zinc-blende ZnO, +2% isotropic strain within the (001) plane by DFT (r2SCAN) -> electron band mass 0.17 m0; vs expt.: unstrained ZnO (wurtzite, P63mc): electron mass 0.24 m_e
Cu3AlGa2O6 (C2/m, No. 12) by DFT (PBEsol) -> electron band mass 0.53 m0
wurtzite CdTe by PBE+D3(BJ) -> electron band mass 0.07 m0; vs expt.: CdTe (F-43m): electron mass 0.096 m_e
Ga2BP3 (P3m1, No. 156) by PBE+D3 -> electron band mass 0.26 m0
GaAl3N4 (I-42m, No. 121), -1.5% isotropic strain within the (100) plane by GLLB-SC -> electron band mass 0.31 m0
Li2CN2 (I4/mmm), -1.5% biaxial strain in the (001) plane by DFT (LDA) -> electron band mass 0.68 m0
InAlP2 (P3m1, No. 156) by DFT (PBE) (remark: doubtful) -> electron band mass 0.14 m0
delafossite CuAlO2 (R-3m, No. 166) by DFT (PBEsol) -> electron band mass 0.68 m0
w-BN, (11-20) in-plane biaxial strain of +1.6%, no out-of-plane cell relaxation by PBE+D2 -> electron band mass 0.43 m0
CuAu-ordered GaAlN2 by DFT (PBE) -> electron band mass 0.25 m0
SnS2 (I-42d, No. 122) by MS2 -> electron band mass 0.39 m0
NaCl-type BaS, -1% isotropic strain within the (001) plane by DFT (r2SCAN) (remark: doubtful) -> electron band mass 0.44 m0
wurtzite MgS (P63mc) by DFT (LDA) -> electron band mass 0.24 m0
AlAs, (111) in-plane biaxial strain of +1.6%, no out-of-plane cell relaxation by DFT (r2SCAN) -> electron band mass 0.32 m0; vs expt.: unstrained AlAs (F-43m): electron mass 0.71 m_e (density-of-states, X minimum)
ScInN2 (R3m, No. 160) by LDA (VWN) -> electron band mass 0.21 m0
BaCO3 (R3m, No. 160) by DFT (r2SCAN) -> electron band mass 0.99 m0
calcite-type ScBO3, under 1.5 GPa pressure by DFT (PBEsol) -> electron band mass 1.40 m0
HfSiC2 (R3m, No. 160), (0001) in-plane biaxial strain of +2.4%, no out-of-plane cell relaxation by DFT (PBEsol) (remark: doubtful) -> electron band mass 0.49 m0
Ca4SO3 (Pm-3m) by DFT (PBE) -> electron band mass 0.52 m0
NaLi2As (Fm-3m, No. 225) by WC -> electron band mass 0.29 m0
NaCl by revPBE -> electron band mass 0.41 m0
cubic SrF2 (Fm-3m), +1.5% biaxial strain in the (110) plane, other dimensions held by DFT (r2SCAN) -> electron band mass 0.52 m0
rock-salt CaS (Fm-3m, No. 225), under uniaxial strain of +2.4% in the [001] direction, other dimensions fixed by PBE+D3(BJ) (remark: doubtful) -> electron band mass 0.42 m0
zinc-blende SiGe (F-43m), +0.5% biaxial strain in the (001) plane by BLYP (remark: doubtful) -> electron band mass 0.14 m0
TiSi3C4 (P-4m2, No. 115), -2% isotropic strain within the (001) plane by DFT (r2SCAN) (remark: doubtful) -> electron band mass 0.78 m0
GeSi3 (P3m1, No. 156), uniaxial strain ε = -0.5% along [0001] by PBEsol+SOC (remark: doubtful: the gap is so narrow that the bands may be inverted) -> electron band mass 0.27 m0
InGa3N4 (I-42m) by DFT (r2SCAN) -> electron band mass 0.13 m0
BGaAl2N4 (I-4, No. 82) by DFT (LDA) -> electron band mass 0.47 m0
Ga2AlP3 (I-4m2) by RPBE -> electron band mass 0.14 m0
3C-SiC (F-43m, No. 216), under uniaxial strain of +2% in the [001] direction, other dimensions fixed by mBJ -> electron band mass 0.33 m0; vs expt.: unstrained SiC (zincblende, F-43m): electron mass 0.31 m_e
rock-salt BaSe by rSCAN -> electron band mass 0.42 m0
YGaN2 (P3m1, No. 156) by rSCAN -> electron band mass 0.16 m0